Computed values

Q: What does r²SCAN+rVV10 give for Ga4GeTe3 [Pm-3m]?
A: The formation energy per atom is -0.05 eV/atom.

In experiments on ZnSiAs2 (I-42d), the thermal conductivity is 14 W/(m K) (300 K) and the thermal conductivity is 0.14 W/(cm K) (300 K).
Q: What does r²SCAN give for chalcopyrite ZnSiAs2 [I-42d]?
A: The lattice thermal conductivity along the a axis at 300 K from the Boltzmann transport equation with r2SCAN is 22.66 W/m·K, the lattice thermal conductivity along the b axis at 300 K (BTE, r2SCAN) is 22.66 W/m·K, the lattice thermal conductivity κL in the c direction at 300 K from the phonon BTE with the r2SCAN functional is 20.84 W/m·K, the phonon mean free path at 50% cumulative lattice thermal conductivity at 300 K (BTE, r2SCAN) is 256.0 nm, the isotopically pure average lattice thermal conductivity at 300 K (r2SCAN, BTE) is 22.94 W/m·K and the relative weight of four-phonon processes in the scattering of heat-conducting phonons at 300 K (r2SCAN Boltzmann transport) is 9.5 %.

Q: What does r²SCAN+rVV10 give for hexagonal Ca3(BO3)P(10-12) [P63/mmc]?
A: The γ_surf is 1.12 J/m2.

Q: What does r²SCAN give for orthorhombic Mg2Co5B4 [Fmmm]?
A: The calculated density is 5.74 g/cm^3, the formation energy with respect to competing phases is 33 meV/atom, the cohesive energy (E_coh) is 4.90 eV/atom and the electronic DOS g(EF) is 0.23 per eV per atom.

Task: estimate the r²SCAN result for triclinic Li4Ta3TeO12 [P1].
Answer: formation energy per atom -2.53 eV/atom

Q: What does HSE give for hexagonal Ca10V6O25 [P-6]?
A: The κph(300 K) along a from HSE06 Boltzmann transport calculations is 1.10 W/m·K, the b-axis lattice thermal conductivity at 300 K (HSE06, phonon BTE) is 1.10 W/m·K, the HSE06 lattice thermal conductivity κ_lat in the c direction at 300 K from the phonon Boltzmann equation is 1.32 W/m·K, the κ-weighted median phonon MFP (HSE06, BTE, 300 K) is 8.2 nm, the average isotopically pure lattice thermal conductivity at 300 K (BTE, HSE06) is 1.18 W/m·K and the fractional four-phonon scattering rate Γ4/Γ_tot of heat-carrying phonons at 300 K from the HSE06 Boltzmann transport equation (BTE) is 27.8 %.

Q: What does r²SCAN give for orthorhombic ZrMoAl [Amm2]?
A: The width of the spectral range with hyperbolic behavior is 0.00 eV, the C* (CIE L*C*h) is 2, the CIE 1976 lightness (L*) is 81, the CIE a* is 2, the b* is 2 and the minimum principal-axis plasma energy ħω_p,min is 2.18 eV.

Q: What does HSE give for orthorhombic lanthanum orthoantimonate [Pbcn] (temperature: 300)?
A: The lattice thermal conductivity along the most conductive direction at 300 K from the Boltzmann transport equation with HSE06 is 4.25 W/m·K, the average isotopically pure lattice thermal conductivity at 300 K (BTE, HSE06) is 3.53 W/m·K, the fractional four-phonon scattering rate Γ4/Γ_tot of heat-carrying phonons at 300 K from the HSE06 Boltzmann transport equation (BTE) is 4.6 %, the κ-weighted median phonon MFP (HSE06, BTE, 300 K) is 15.7 nm, the κph(300 K) along a from HSE06 Boltzmann transport calculations is 3.86 W/m·K and the b-axis lattice thermal conductivity at 300 K (HSE06, phonon BTE) is 2.44 W/m·K.